Simulation summary

HfTa2C3(001) surface [I4/mmm, no. 139], 13.5 Å film; r²SCAN+SOC; calculated energy gap: 0.00 eV
AlF3 [Pm-3m]; DFT (PBEsol); calculated energy gap: 7.56 eV; vs experiment: AlF3 (R-3c): band gap = 11.0 eV (approximate value)
SnSSe [P-3m1, no. 164]; HSE06@PBE; calculated energy gap: 1.32 eV; vs experiment: SnSSe (alloy, P-3m1): band gap = 1.59 eV (nanostructure, diffuse reflectance)
HfW3O8 [C2/m]; DFT (PBE); calculated energy gap: 0.00 eV
AlB3Sb2As2 [Cmm2, no. 35]; DFT (PBEsol); calculated energy gap: 0.00 eV
Y2TaNbO8 [Immm, no. 71]; DFT (r2SCAN); calculated energy gap: 2.71 eV
Sr3ZrHf2O9 [Cmmm]; DFT (r2SCAN); calculated energy gap: 4.14 eV
ordered Hf0.5Zr0.5S2 [C2/m, no. 12], sheet, 1 layer; PBE0@PBE; calculated energy gap: 2.80 eV
beta-nickel hydride(001) surface, 5.5 Å film; DFT (PBE); calculated energy gap: 0.00 eV
PtSTe, sheet; HSE06@PBE; calculated energy gap: 1.39 eV
ordered AlSe0.5S0.5 [P-3m1, no. 164]; HSE06@PBE; calculated energy gap: 1.96 eV
hexagonal close-packed nickel(0001) surface, 16.1 Å film; WC; calculated energy gap: 0.00 eV; vs experiment: bulk Ni (Fm-3m): band gap = 0 eV (a metal, no gap)
PbZnO2 [P21/m], (010) surface, 16.5 Å film; HSE06+D3(BJ) (remark: doubtful: the cells may differ in a second way, such as a distortion that only some of them made, so their differences needn't come from the stated change); calculated energy gap: 2.74 eV
Hf3S4Se2 [Cm, no. 8], sheet, 2 layers; DFT (LDA); calculated energy gap: 0.60 eV
ordered Bi2Se1.5Te1.5 [P2/m, no. 10], sheet, 1 layer; hybrid DFT (HSE06); calculated energy gap: 1.44 eV
Au2Al, (001) film, about 9 Å thick, with In for the outermost Au; revPBE; calculated energy gap: 0.00 eV
ordered Al0.5Ga1.5O3 [Cm, no. 8]; HSE06@PBE; calculated energy gap: 4.49 eV; vs experiment: Al0.5Ga1.5O3 (alloy, monoclinic beta, C2/m): band gap = 5.15 eV (film, XPS energy loss onset)
InAlAsSb [P3m1, no. 156]; DFT (PBEsol) (remark: doubtful: the gap is so narrow that the bands may be crossed or inverted); calculated energy gap: 0.02 eV
ordered Sn0.5Ge0.5O2 [Cmmm, no. 65]; HSE06@PBE; calculated energy gap: 2.76 eV
Ga2AlSb3 [C2221, no. 20]; HSE06@PBE; calculated energy gap: 1.14 eV
fluorite-type cobalt disilicide(110) surface, 9.5 Å film; WC; calculated energy gap: 0.00 eV
PbSi5 [P3m1, no. 156]; DFT (PBEsol); calculated energy gap: 0.00 eV
LiFeP(100) surface [P4/nmm, no. 129], 5.5 Å film; DFT (LDA) (remark: doubtful); calculated energy gap: 0.00 eV
Sc2Pb(10-10) surface [P63/mmc, no. 194], 13.3 Å film; DFT (PBE); calculated energy gap: 0.00 eV
ordered LiCl0.6Br0.4 [R-3m, no. 166]; hybrid DFT (HSE06); calculated energy gap: 6.74 eV
IrCoGeSi(100) surface [P21, no. 4], 4.7 Å film; DFT (PBE); calculated energy gap: 0.00 eV
Sb2Se2Te [R3m, no. 160], sheet, 1 layer; HSE06@PBE; calculated energy gap: 1.07 eV
columbite-type tin dioxide(001) surface, 5.3 Å film; DFT (r2SCAN); calculated energy gap: 1.41 eV; vs experiment: SnO2 (Pbcn): band gap = 3.74 eV (film, optical transmission)
Cd3HgSeTe3(11-20) surface [R3m, no. 160], 6.8 Å film; DFT (PBE); calculated energy gap: 1.53 eV
BiSbTe3 [R3m, no. 160], sheet, 2 layers; HSE06@PBE; calculated energy gap: 0.69 eV
HfTiO4 [I-4m2]; hybrid DFT (HSE06); calculated energy gap: 3.72 eV; vs experiment: HfTiO4 (orthorhombic, Pbcn): optical gap = 3.42 eV (film, as deposited, indirect allowed transition, XPS Hf:Ti 0.48:0.52, optical absorption)
Cs2PbSnBr6 [P4/mmm]; DFT (PBE); calculated energy gap: 1.04 eV